First-principles data

compound; symmetry; theory; result; experimental value
erbium copper iron oxide ErCu3Fe4O12; Im-3, cubic; r2SCAN+U; "principal EFG component V_zz at the Er site 0.00 ×10²¹ V/m²; principal EFG component V_zz at the Cu site -12.8 ×10²¹ V/m²; η_Q(Cu) 0.33; Cu quadrupolar coupling constant C_Q (absolute value) 67.8 MHz; max. NQR freq. (Cu) 34.5 MHz; principal EFG component V_zz at the Fe site -1.13 ×10²¹ V/m²"; -
lanthanum rhenium oxide La3Re2O9; P-1, triclinic; r²SCAN; bulk modulus 144 GPa; -
EuP6N12H4; Fmm2, orthorhombic; r²SCAN; m(Eu) 6.80 Bohr magnetons; -
ZrNbAl intermetallic; I4/mmm, tetragonal; r²SCAN; "mean Bader basin volume V_Bader of Zr 17.7 Å^3; mean Bader basin volume V_Bader of Nb 19.3 Å^3; mean Bader basin volume V_Bader of Al 21.3 Å^3"; -
B2O3 (boric oxide); P2_12_12_1, orthorhombic; r²SCAN; "modulus of rigidity 169 GPa; tensile modulus 385 GPa; Poisson's ratio ν 0.14; theoretical density 3.23 g/cc; bulk modulus 175 GPa; A_U 0.20"; "B2O3 (Cmc21): bulk modulus 169 GPa (powder, synchrotron X-ray diffraction in a diamond anvil cell); B2O3 (amorphous): shear modulus 7 GPa, Poisson's ratio 0.283 (bent-plate interference fringes), density 1.8 g/cm³ (ambient conditions); B2O3 (amorphous, glass): Young's modulus 17.4 GPa (ultrasonic)"
bismuth copper selenide BiCu3Se4; Pmn2_1, orthorhombic; r²SCAN; "plasma frequency 2.18 eV; root-mean-square Fermi velocity 2.36 ×10⁵ m/s; interconnect figure of merit ρλ 26.4 ×10⁻¹⁶ Ω m²; minimum unscreened plasma frequency 1.91 eV; largest principal plasma frequency 2.50 eV; ρλ product along the best axis 20.8 ×10⁻¹⁶ Ω m²"; -
PuO2(SO4) (plutonyl(VI) sulfate); P2_1/c, monoclinic; r²SCAN; volume per atom 16.3 Å^3/atom; -
C11H4O3S2; P21; HSE06; "calculated E_g (direct) 1.78 eV; calculated E_gap with SO coupling 1.78 eV"; -
thallium cadmium tin sulfide Tl2CdSnS4; I-42m, tetragonal; r2SCAN + SOC; "hole-band spin splitting 0.00 meV; spin splitting of the conduction band 0.00 meV; coefficient α of the linear-in-k spin splitting in the conduction band 0.07 eV Å"; -
NaNd2OsO6; P21/c; r²SCAN; "magnitude of the Os spin magnetic moment with spin-orbit coupling, excluding 4f moments 1.34 Bohr magnetons; total m_s (with SOC, excl. 4f) 0.07 μB per formula unit"; -
Y5RuPt2 intermetallic; Pbam, orthorhombic; r²SCAN; "Re(ε) at 633 nm -0.21; ε_2 at 633 nm 16"; -
Sc4IrCu3 intermetallic; R-3m, rhombohedral; r²SCAN; "L* value 70; a* value 4; yellowness (b*) 7; C* value in CIELAB color space 8"; -
TiSn(PO4)2; P2_1/m, monoclinic; r²SCAN; "effective mass of electrons along the crystallographic b axis 5.2 mₑ; electron mass 3° off the a-axis 6.7 mₑ"; -
zinc indium antimonide ZnIn6Sb2; P-62m, hexagonal; r2SCAN+rVV10; volume per atom 26.0 Å^3/atom; -
BiIn3Se6; P21/m; r2SCAN+rVV10; bulk modulus 33 GPa; -
gold indium germanide Au2InGe; R-3m, rhombohedral; r²SCAN; "reflectance at 450 nm 81 %; reflectance at 550 nm 82 %; reflectance at 633 nm 80 %; reflectance at 650 nm 81 %"; -